{"compound": "C8H6O4S2", "space_group": "P-1", "method": "HISS", "calculated HISS band gap [eV]": 2.90, "calculated excess of the smallest direct bandgap over the fundamental bandgap at the HISS level [eV]": 0.00}
{"compound": "Si3As2P", "space_group": "Amm2", "method": "HISS", "calculated HISS band gap [eV]": 2.28, "calculated excess of the smallest direct bandgap over the fundamental bandgap at the HISS level [eV]": 0.09}
{"compound": "thiogallate-type cadmium aluminum sulfide", "method": "HISS", "calculated HISS band gap [eV]": 4.59, "calculated excess of the smallest direct bandgap over the fundamental bandgap at the HISS level [eV]": 0.05, "observed": "band gap 3.82 eV (single crystal, 295 K, transmittance and reflectance)"}
{"compound": "AgCuGeTe3", "space_group": "Cc", "method": "HISS", "calculated HISS band gap [eV]": 0.43, "calculated excess of the smallest direct bandgap over the fundamental bandgap at the HISS level [eV]": 0.00}